Relaxed structures from a DFT study of InGaZnO4 (R3m) with Pb on 6.25% of the Zn sites (7.7×10²⁰ cm⁻³); crystal with Ga and Zn in separate layers, periodic array of neutral dopants, at the undoped r2SCAN lattice

They can include metastable forms, forms that only their symmetry keeps from distorting, and reference structures, such as a clean host or a free molecule. Many lattices were held, and may come from another functional.

A doped cell (16 Ga, 16 In, 64 O, 1 Pb and 15 Zn atoms), relaxed in r2SCAN on the undoped crystal's lattice:
112
Lattice="-6.6213 3.8228 8.5883 6.6213 3.8228 8.5883 0 7.6456 -8.5883" pbc="T T T"
O 0 7.649 -6.077
O 0 3.749 -4.174
O -1.72 6.73 -4.176
O 1.72 6.73 -4.176
O -3.327 9.559 -4.098
O 0 9.587 -4.107
O 3.327 9.559 -4.098
In 0 7.672 -3.187
O 0 5.738 -2.349
O -1.64 8.583 -1.998
O 1.64 8.583 -1.998
Pb 0 5.723 -0.081
Zn -1.685 8.653 -0.039
Zn 1.685 8.653 -0.039
Zn 0 11.467 0.005
O 0 1.925 0.548
O -3.301 7.64 0.548
O 3.301 7.64 0.548
O -4.967 10.512 0.542
O 4.967 10.512 0.542
O -1.66 10.527 0.558
O 1.66 10.527 0.558
O -1.895 4.641 0.662
O 1.895 4.641 0.662
O 0 7.904 0.657
Ga 0 1.913 2.521
O 0 5.731 2.474
Ga -3.31 7.645 2.521
Ga 3.31 7.645 2.521
O -4.964 8.6 2.513
O 4.964 8.6 2.513
Ga -4.947 10.523 2.492
Ga -1.653 10.517 2.533
Ga 1.653 10.517 2.533
Ga 4.947 10.523 2.492
O -3.29 11.479 2.483
O 0 11.469 2.509
O 3.29 11.479 2.483
O -1.655 2.834 2.571
O 1.655 2.834 2.571
Ga -1.698 4.753 2.587
Ga 1.698 4.753 2.587
O -3.339 5.752 2.573
O 3.339 5.752 2.573
Ga 0 7.689 2.585
O -1.682 8.614 2.568
O 1.682 8.614 2.568
O -4.971 4.765 4.492
O -1.647 4.784 4.508
O 1.647 4.784 4.508
O 4.971 4.765 4.492
O -3.285 7.631 4.481
O 0 7.633 4.508
O 3.285 7.631 4.481
O -1.646 10.523 4.49
O 1.646 10.523 4.49
O 0 13.381 4.483
In -4.945 8.591 5.401
In 4.945 8.591 5.401
In -1.661 2.862 5.559
In 1.661 2.862 5.559
In -3.318 5.733 5.56
In 0 5.734 5.604
In 3.318 5.733 5.56
In -1.657 8.608 5.56
In 1.657 8.608 5.56
In -3.303 11.473 5.552
In 0 11.472 5.554
In 3.303 11.473 5.552
O -3.311 3.822 6.615
O 0 3.813 6.623
O 3.311 3.822 6.615
O -4.975 6.715 6.59
O -1.664 6.695 6.624
O 1.664 6.695 6.624
O 4.975 6.715 6.59
O -3.336 9.554 6.59
O 0 9.558 6.613
O 3.336 9.554 6.59
O -1.653 12.425 6.618
O 1.653 12.425 6.618
Zn -4.933 6.635 8.55
Zn 4.933 6.635 8.55
Zn -3.247 9.558 8.55
Zn 3.247 9.558 8.55
Zn -3.301 3.826 8.581
Zn 3.301 3.826 8.581
Zn -1.657 6.691 8.595
Zn 1.657 6.691 8.595
Zn 0 9.549 8.58
Zn -1.659 12.422 8.576
Zn 1.659 12.422 8.576
O -3.298 5.718 9.146
O 0 5.734 9.146
O 3.298 5.718 9.146
O -1.636 8.6 9.146
O 1.636 8.6 9.146
O 0 11.471 9.132
Ga -3.305 5.732 11.121
Ga 0 5.735 11.117
Ga 3.305 5.732 11.121
O -1.655 6.69 11.095
O 1.655 6.69 11.095
Ga -1.651 8.598 11.121
Ga 1.651 8.598 11.121
O 0 9.535 11.074
Ga 0 11.448 11.081
In -1.652 6.688 14.145
In 1.652 6.688 14.145
In 0 9.549 14.141
O 0 7.644 15.208
Zn 0 7.65 17.166
